DFT results

formula, symmetry, case, method, remark, result, observed
TlCu₃S₂, #12, -, r2SCAN-L, doubtful: it includes the strain energy of another functional's geometry, formation energy -0.3 eV atom⁻¹, "formation enthalpy = -159 kJ/mol, or -0.275 eV/atom (298 K, EMF)"
TiBi4, C2/c, -, PET-MAD-S 1.6 (machine-learned potential), -, formation energy 0.0 eV atom⁻¹, -
FeCo₂Ni₄(112̄0) surface, #160, 4.9 Å film, PBEsol, -, calculated bandgap energy 0.0 eV, -
Sc4Pt3Ag, R-3m, "W substituting for Sc (8-fold site), 1 in 16", HSE06, -, mean density of states in a window of roughly ±0.4 eV centred on E_F 0.514 states/eV per atom, -
AgCu₃(100) surface, #129, 8.2 Å film, r2SCAN, -, γ_surf 1.5 J/m^2, -
Y5SbSe4, C2/m, "P substituting for Se (site 2 of 2), 1 in 20", r2SCAN, -, mean density of states in a window of roughly ±0.4 eV centred on E_F 0.452 states/eV per atom, -
Zr₂Nb, -, "(100)-oriented film, about 8 Å thick", r2SCAN, -, workfunction 3.3 eV, -
GaS, #12, "isolated sheet, 3 layers", HSE06+D3(BJ), -, ionization potential (IP) 6.3 eV, GaS (P63/mmc): ionisation energy = 6.5 eV
SrPtAl₂, #166, "point defect Pt_Al⁰, 32-atom cell", r2SCAN, -, mean density of states in a window of roughly ±0.4 eV centred on E_F 0.481 states/eV per atom, -
Sr₂PtH₆(110) surface, #64, 5.1 Å film, optB88-vdW, -, ionization potential (IP) 4.4 eV, -
Pt3Cu4Al, R3m, "(11-20) surface, 6.8 Å film", PBEsol, -, mean density of states in a window of roughly ±0.2 eV centred on E_F 0.710 states/eV per atom, -
Sr₃IrN₃(0001) surface, #176, 5.2 Å film, PBEsol, -, workfunction 2.7 eV, -
PdAu₂Ag₅, #55, "point defect Au_Pd⁰, 32-atom cell, from the pure elements", HSE06, doubtful: it includes the strain energy of another functional's geometry, formation enthalpy 0.4 eV, -
Zr₃TiSb₂As₂, #156, "point defect Ti_As⁰ (next to 3 Ti and 3 Zr), 32-atom cell, from the pure elements", r2SCAN+SOC, doubtful: it includes the strain energy of another functional's geometry, formation enthalpy 4.5 eV, -
LaPd₈In₂(010) surface, #2, 12.3 Å film, r2SCAN+SOC, -, mean density of states in a window of roughly ±0.2 eV centred on E_F 0.391 states/eV per atom, -
PtCu3, Pm-3m, "Fe substituting for Pt, 11.1% Fe", PBEsol+DMFT, -, largest long-lived d-shell local moment in the paramagnetic state 2.632 μ_B; largest instantaneous d-electron local moment 2.758 μ_B, -
MgZn₇S₇Te, #1, -, GW (G0W0@HSE06), -, calculated largest E_g near the Fermi energy 2.710 eV; calculated E_gap (HOMO-LUMO) 2.710 eV, -
Ba₇Bi₃O₂, #139, "point defect Sn_Bi (9-fold site), 1 in 6", PET-MAD-S 1.6 (machine-learned potential), -, substitution energy 0.9 eV, -
CoPtNi₆, #187, "point defect Pt_Ni⁰ (site 1 of 2), 24-atom cell, from the pure elements", PBEsol, -, formation enthalpy 0.1 eV, -
CdZn₄S₄Se, #119, -, PET-MAD-S 1.6 (machine-learned potential), -, volume per atom 21 Å3/atom, -
ScCrO₄, #141, -, OFR2, doubtful: it includes the strain energy of another functional's geometry, formation energy -2.6 eV atom⁻¹, -
MgLaZnIn, F-43m, "(110) surface, 7.7 Å film", MACE-MPA-0 (machine-learned potential), -, γ_surf 0.7 J/m^2, -
Nb₄SnC₂P, #187, "point defect Bi_Sn, 1 in 4", HISS, -, mean density of states in a window of roughly ±0.4 eV centred on E_F 0.351 states/eV per atom, -
ZnAs₂, #98, -, PBEsol+D3(BJ), -, calculated largest E_g near the Fermi energy 0.275 eV; calculated E_gap (HOMO-LUMO) 0.275 eV, "ZnAs2 (monoclinic, P21/c): band gap = 1.05 eV (exciton optical spectroscopy)"